We ran PBEsol on HfMo3N4 (space group I4/mmm) (remark: without LO-TO splitting) and found that its highest Γ-point phonon frequency is 593 1/cm. When cubic magnesium silicide (ε_biax = +3% in the (110) plane, all other strains zero) is calculated with PBEsol, the energy relative to the unstrained structure is 15.70 meV atom⁻¹ and the average in-plane stress (σ_xx + σ_yy)/2 (tensile > 0) is 3.710 GPa. We ran r2SCAN on NiPd3In4 (space group Im-3m) and found that its electronic density of states near the Fermi level (within about 0.4 eV) is 0.365 states/eV per atom, its largest normal-mode wavenumber at the simulation cell's Brillouin-zone center is 186.0 1/cm and its mixing energy relative to PdIn and NiIn in the Pm-3m structure is 20.92 meV atom⁻¹. When MgHg4Se4Te (space group I-4m2) is calculated with MACE-MPA-0 (machine-learned potential), the formation energy from the elements is -0.40 eV per atom. When Na2MgTiTe4 (space group P2/m) is calculated with r2SCAN, the average nearest-neighbor distance at the 6-coordinate Ti site is 2.830 Å. When Ge2BiSbSe5 (space group Cm) (-0.5% uniaxial strain along [100]) is calculated with SevenNet-0 (machine-learned potential) (remark: without LO-TO splitting), the highest Γ-point phonon frequency is 174 1/cm. In the lab, PtS2 (P-3m1) at ambient pressure shows a volume of 18.26 Å³/atom (diffraction). We ran PET-OMat-S+D3(BJ) (machine-learned potential) on 1T-platinum disulfide (under 4.5 GPa) and found that its V/N is 16.2 A^3/atom. When K5PS (space group P4/mmm) is calculated with r2SCAN, the volumetric mass density is 1.909 g/cc, the mean distance to the closest neighbouring atom is 3.270 Å, the unit-cell edge length a is 5.355 Å, the unit cell dimension c is 7.841 Å and the average K-site bond length (first coordination sphere) is 3.549 Å. We ran r²SCAN+D3(BJ)-ATM on Li2InI3 (space group P-4m2) (under 4 GPa) (remark: without LO-TO splitting) and found that its highest Γ-point phonon frequency is 436 1/cm. We ran PBEsol on ZrAuRh (space group I4mm) (remark: without LO-TO splitting) and found that its highest Γ-point phonon frequency is 187 1/cm. We ran PET-OMat-S+D3(BJ) (machine-learned potential) on K2GeH6 (space group P-3m1) and found that its V/N is 12.3 A^3/atom. We ran r2SCAN on AgAlSiTe2Se2 (space group C2) and found that its mean nearest-neighbour (NN) distance of tellurium for a coordination number of 3 is 2.643 Å and its mean nearest-neighbour (NN) distance of selenium for a coordination number of 3 is 2.485 Å.